DFT results

cubic GdZnGa3 (space group Pm-3m)
functional: r²SCAN+rVV10
remark: the magnetic order is undecided
largest atomic moment: 7.10 μB
magnetisation: 0.29 T
size of the spin polarisation at Fermi level: 1 %
lead of parallel spins over the best other order: -17 meV per magnetic atom

orthorhombic LiNiSbO4 (space group Imma)
functional: r²SCAN+U
largest atomic moment: 1.69 μB
magnetisation: 0.00 T
lead of parallel spins over the best other order: -5 meV per magnetic atom

triclinic Li7Cu5Mn12O32 (space group P1)
functional: r²SCAN+U
largest atomic moment: 2.74 μB
magnetisation: 0.67 T
lead of parallel spins over the best other order: -20 meV per magnetic atom

orthorhombic GdPd2Si (space group Pnma)
functional: r²SCAN
remark: the magnetic order is undecided
largest atomic moment: 7.08 μB
magnetisation: 1.18 T
size of the spin polarisation at Fermi level: 23 %
lead of parallel spins over the best other order: 3 meV per magnetic atom

Sc6IrO12 (space group R-3)
functional: r²SCAN
largest atomic moment: 1.18 μB
magnetisation: 0.00 T
lead of parallel spins over the best other order: -4 meV per magnetic atom

monoclinic Mg2NiTa2O8 (space group C2/m)
functional: r²SCAN
remark: the magnetic order is undecided
largest atomic moment: 1.60 μB
magnetisation: 0.16 T
lead of parallel spins over the best other order: 0.0 meV per magnetic atom

orthorhombic Li5MoBr8 (space group Cmmm)
functional: r²SCAN+U
remark: the magnetic order is undecided
largest atomic moment: 2.34 μB
magnetisation: 0.00 T
lead of parallel spins over the best other order: 0.0 meV per magnetic atom

Li7W5O16 (space group P1)
functional: r²SCAN+U
largest atomic moment: 0.61 μB
magnetisation: 0.00 T
lead of parallel spins over the best other order: -15 meV per magnetic atom

trigonal Ni4Nb2O9 (space group P-3c1)
functional: r²SCAN+U
largest atomic moment: 1.69 μB
magnetisation: 0.00 T
lead of parallel spins over the best other order: -9 meV per magnetic atom

MnCo3Ga4 (space group I4/mmm)
functional: r²SCAN
largest atomic moment: 2.90 μB
magnetisation: 0.00 T
size of the spin polarisation at Fermi level: 0.00 %
lead of parallel spins over the best other order: -35 meV per magnetic atom

monoclinic Sc2FeC2 (space group C2/m)
functional: r²SCAN
largest atomic moment: 2.01 μB
magnetisation: 0.00 T
size of the spin polarisation at Fermi level: 0.00 %
lead of parallel spins over the best other order: -165 meV per magnetic atom

ScCo2Sn2 (space group Pmmn)
functional: r²SCAN
largest atomic moment: 1.28 μB
magnetisation: 0.00 T
size of the spin polarisation at Fermi level: 0.00 %
lead of parallel spins over the best other order: -10 meV per magnetic atom

triclinic gadolinium pyrosilicate (Gd2Si2O7) (space group P-1)
functional: r²SCAN
remark: the magnetic order is undecided
largest atomic moment: 6.88 μB
magnetisation: 0.00 T
lead of parallel spins over the best other order: -1 meV per magnetic atom

tetragonal diiron boride
functional: r²SCAN
largest atomic moment: 2.46 μB
magnetisation: 1.97 T
size of the spin polarisation at Fermi level: 58 %
lead of parallel spins over the best other order: 164 meV per magnetic atom
observed: ordered moment 1.9 μB (tetragonal CuAl2-type, for Fe), saturation magnetisation 1.596 T (tetragonal, 293 K)

FeB-type manganese monoboride (space group Pnma)
functional: r²SCAN
largest atomic moment: 2.15 μB
magnetisation: 1.46 T
size of the spin polarisation at Fermi level: 27 %
lead of parallel spins over the best other order: 114 meV per magnetic atom
observed: saturation moment per atom 0.96 μB

TiTa (space group P21/m)
functional: r²SCAN
largest atomic moment: 0.32 μB
magnetisation: 0.01 T
size of the spin polarisation at Fermi level: 7 %

Pd7Cu (space group Fm-3m)
functional: r²SCAN
remark: the magnetic order is undecided
largest atomic moment: 0.28 μB
magnetisation: 0.18 T
size of the spin polarisation at Fermi level: 26 %
lead of parallel spins over the best other order: 4 meV per magnetic atom

Li4Fe2Si3O10 (space group C2/c)
functional: r²SCAN+U
largest atomic moment: 3.39 μB
magnetisation: 0.00 T
lead of parallel spins over the best other order: -1 meV per magnetic atom

orthorhombic Sc6Fe2Al (space group Immm)
functional: r²SCAN
largest atomic moment: 2.25 μB
magnetisation: 0.14 T
size of the spin polarisation at Fermi level: 9 %
lead of parallel spins over the best other order: 10 meV per magnetic atom

tetragonal Cu2MnSiS4 (space group I-4)
functional: r²SCAN
largest atomic moment: 4.12 μB
magnetisation: 0.00 T
lead of parallel spins over the best other order: -8 meV per magnetic atom
observed: Cu2MnSiS4 (Pmn21): ordered moment 4.1 μB (for Mn, give or take 0.1, at 2 K, by neutron diffraction, on a powder)

tetragonal GdCo2Ge2 (space group I4/mmm)
functional: r²SCAN
largest atomic moment: 7.13 μB
magnetisation: 0.00 T
size of the spin polarisation at Fermi level: 0.00 %
lead of parallel spins over the best other order: -25 meV per magnetic atom

CrPt5 (space group Cmmm)
functional: r²SCAN
largest atomic moment: 3.00 μB
magnetisation: 0.00 T
size of the spin polarisation at Fermi level: 0.00 %
lead of parallel spins over the best other order: -26 meV per magnetic atom

tetragonal Tc8Co (space group I4/mmm)
functional: r²SCAN
largest atomic moment: 2.02 μB
magnetisation: 0.19 T
size of the spin polarisation at Fermi level: 17 %
lead of parallel spins over the best other order: 17 meV per magnetic atom

YCo6P4 (space group P-6m2)
functional: r²SCAN
largest atomic moment: 0.78 μB
magnetisation: 0.00 T
size of the spin polarisation at Fermi level: 0.00 %
lead of parallel spins over the best other order: -11 meV per magnetic atom

tetragonal LaCoNiAs2 (space group I-4m2)
functional: r²SCAN
largest atomic moment: 1.42 μB
magnetisation: 0.00 T
size of the spin polarisation at Fermi level: 0.00 %
lead of parallel spins over the best other order: -7 meV per magnetic atom

monoclinic hexavanadium tridecaoxide (V6O13) (space group C2/m)
functional: r²SCAN
remark: the magnetic order is undecided
largest atomic moment: 0.75 μB
magnetisation: 0.22 T
size of the spin polarisation at Fermi level: 100 %
lead of parallel spins over the best other order: 1 meV per magnetic atom

XA-type Fe2CoSi
functional: r²SCAN
largest atomic moment: 2.81 μB
magnetisation: 1.42 T
size of the spin polarisation at Fermi level: 13 %
lead of parallel spins over the best other order: 126 meV per magnetic atom
observed: saturation moment per atom 1.22 μB (polycrystal, 5 K, SQUID magnetometry at 5 T)

spinel LiFeCr4O8
functional: r²SCAN+U
remark: the magnetic order is undecided
largest atomic moment: 3.80 μB
magnetisation: 0.08 T
lead of parallel spins over the best other order: -90 meV per magnetic atom
observed: Li0.5Fe0.5Cr2O4 (alloy, F-43m): saturation moment per atom 0.014 μB

monoclinic Ba2CoTeO6 (space group C2/m)
functional: HSE06
largest atomic moment: 2.65 μB
magnetisation: 0.00 T

monoclinic Sc3ZrO (space group Cm)
functional: r²SCAN
largest atomic moment: 0.52 μB
magnetisation: 0.00 T
size of the spin polarisation at Fermi level: 0.00 %
lead of parallel spins over the best other order: -21 meV per magnetic atom

tetragonal Fe4Ni5 (space group I4/mmm)
functional: r²SCAN
largest atomic moment: 3.04 μB
magnetisation: 1.81 T
size of the spin polarisation at Fermi level: 69 %
lead of parallel spins over the best other order: 74 meV per magnetic atom

CaRh (space group Cmcm)
functional: r²SCAN
remark: the magnetic order is undecided
largest atomic moment: 0.29 μB
magnetisation: 0.00 T
size of the spin polarisation at Fermi level: 0.00 %
lead of parallel spins over the best other order: -4 meV per magnetic atom